Crystal & Space group & Functional & Result & measured \\
\hline
Y2RhPd & Fm-3m & vdW-DF3-opt2 & V/N 20.4 A^3/atom & - \\
In₆LuScO₂ & Fm-3m & rev-vdW-DF2 & N(E) within ~0.2 eV of E_F 0.785 states/eV per atom & - \\
bulk Janus 3R-MoSSe & - & HSE06+D3(BJ) & theoretical lowest direct bandgap 2.039 eV & - \\
GdPb₃ & R-3m & r²SCAN & V/N 28.9 A^3/atom & GdPb3 (Pm-3m): volume 28.13 Å³/atom (diffraction) \\